With PBE, we obtain for Ag2Cu3AuSn2 in Pm ((001) plane strained biaxially by -0.5%) a calculated band gap Eg of 0.0 eV.

In experiments on GeTe (distorted rock salt, R3m), the band gap is 0.6 eV. Calculations on γ-GeTe in Pnma with HSE06 yield a calculated band gap Eg of 0.7 eV.